{"formula": "monoclinic ordered ZnS0.25Se0.75", "sg": "Cm, monoclinic", "xc": "r2SCAN", "remark": "without LO-TO splitting", "highest zone-center phonon frequency [cm⁻¹]": 292}
{"formula": "rhombohedral BaCaPdGa", "sg": "R3m, rhombohedral", "xc": "r2SCAN", "volume [Å³ per atom]": 33.3}
{"formula": "In2GeS", "sg": "I-42d", "xc": "PBEsol", "bulk modulus [GPa]": 50}
{"formula": "monoclinic La2S3 (lanthanum sesquisulfide)", "sg": "C2/m, monoclinic", "xc": "PET-MAD-S 1.6 (machine-learned potential)", "volume [Å³ per atom]": 31.3, "experiment": "La2S3 (Pnma): volume = 25.78 Å³/atom (diffraction)"}
{"formula": "monoclinic TlZnInI2Br4", "sg": "C2, monoclinic", "xc": "HSE06", "formation energy [eV per atom]": -0.90}
{"formula": "chalcopyrite copper gallium diselenide", "case": "biaxially strained by +2.25% in the (110) plane", "xc": "PBEsol", "remark": "doubtful: the gap is so narrow that the bands may be crossed or inverted", "theoretical smallest direct gap [eV]": 0.032, "experiment": "unstrained CuGaSe2 (chalcopyrite, I-42d): band gap = 1.7 eV (298 K)"}
{"formula": "tetragonal BaSrPdO2Se", "sg": "I4/mmm, tetragonal", "xc": "LAK", "remark": "doubtful: it includes the strain energy of another functional's geometry", "formation energy [eV per atom]": -1.96}
{"formula": "rhombohedral ordered ZnIn0.5Ga1.5O4", "sg": "R-3m, rhombohedral", "xc": "DSH", "theoretical band gap [eV]": 5.06}
{"formula": "rhombohedral ordered In0.2Ga0.8P0.4As0.6", "sg": "R3m, rhombohedral", "xc": "HSE06", "theoretical band gap [eV]": 1.38}
{"formula": "tetragonal Hf2VIn", "sg": "P4/mmm, tetragonal", "xc": "PBEsol", "density of states within about 0.2 eV of the Fermi level [states/eV per atom]": 1.044, "mean Fermi velocity [10⁵ m/s]": 2.889, "shear modulus (Hill average) [GPa]": 48.87, "Young's modulus (Hill average) [GPa]": 129.3, "elastic constant C11 [GPa]": 164.0, "elastic constant C12 [GPa]": 108.6}
{"formula": "Mg2ZnCdPt2O8", "sg": "Imm2", "xc": "r2SCAN", "lattice constant a [Å]": 6.017, "lattice constant b [Å]": 6.228, "lattice constant c [Å]": 8.663, "density [g/cm³]": 7.617, "mean distance to the nearest neighbour [Å]": 2.011, "shortest distance from Mg to its first shell of neighbours [Å]": 2.026}
{"formula": "tetragonal RhNiMg2", "sg": "P4/mmm, tetragonal", "xc": "r2SCAN", "density of states within about 0.2 eV of the Fermi level [states/eV per atom]": 0.404, "mean Fermi velocity [10⁵ m/s]": 5.306}
{"formula": "tetragonal Sr2IrAgC", "sg": "P4/mmm, tetragonal", "xc": "r2SCAN", "resistivity times mean free path, ρλ (along c) [10⁻¹⁶ Ω m²]": 8.223}
{"formula": "tetragonal ordered In0.625Ga0.375Sb", "sg": "I-4m2, tetragonal", "xc": "HSE06", "mean electron effective mass [electron masses]": 0.02}
{"formula": "rhombohedral BaIr2Pd", "sg": "R3m, rhombohedral", "xc": "PBEsol", "theoretical band gap [eV]": 0.00}
{"formula": "rhombohedral ordered Mg0.2Zn0.8S0.6Se0.4", "sg": "R3m, rhombohedral", "xc": "r2SCAN", "formation energy [eV per atom]": -1.03}